Computed values

formula	symmetry	system	method	remark	result	experiment
Al4C2Sn	#160	-	GGA-PBE	-	electronic density of states at the Fermi level N(E_F) 0.211 states/eV per atom	-
PtRh4Al5	#83	-	PET-OMat-S (machine-learned potential)	-	C44 101.7 GPa; Hill-averaged Poisson ratio 0.317; longitudinal wave velocity of the polycrystalline aggregate 5.707 km s⁻¹; transverse sound velocity v_t of the polycrystalline aggregate 2.954 km s⁻¹; θ_D^el 410.8 K	-
Ag9InSnSb	P4mm	+2.4% uniaxial strain along [110]	DFT-LDA	-	electronic DOS in a window of about ±0.4 eV centered on the Fermi energy 0.319 states/eV per atom	-
BAs	P63/mmc	+1% biaxial strain in the (0001) plane, other dimensions held	DFT-LDA	without LO-TO splitting	ω_max(Γ) 815 cm-1	unstrained BAs (zinc blende, F-43m): highest zone-centre phonon = 698 cm⁻¹ (single crystal, 294 K, Raman spectroscopy)